Calculated properties

BaSrZr2Se6 in P-6m2, constrained to the BaSrZr2S6 lattice by HSE => computed bandgap energy 0.00 eV
NbWS4 in Cm by r2SCAN+D3(BJ) => volume per atom 18.5 Å³/atom
Pb2SnTiO6 in P4/mmm by HSE => computed lowest direct band-gap energy E_dir 3.056 eV
zinc-blende BP by LDA => volume per atom 11.4 Å³/atom [expt.: volume = 11.68 Å³/atom (diffraction)]
melilite-type Ba2CdGe2O7, constrained to the Ba2ZnGe2O7 lattice by AM05 => computed lowest direct band-gap energy E_dir 3.254 eV
Ba3Re2NiO9 in P6_3/mmc by r²SCAN => net magnetic moment μ 0.27 μB per atom
Au9HgSn2 in C2 by r²SCAN => smallest first-neighbour distance of tin 2.889 Å, distance from Sn to its farthest first-shell neighbor 3.156 Å
ZnSiO3 in R32, uniaxial [0001] strain of +3.6% by GGA-PBE => me* 0.29 m₀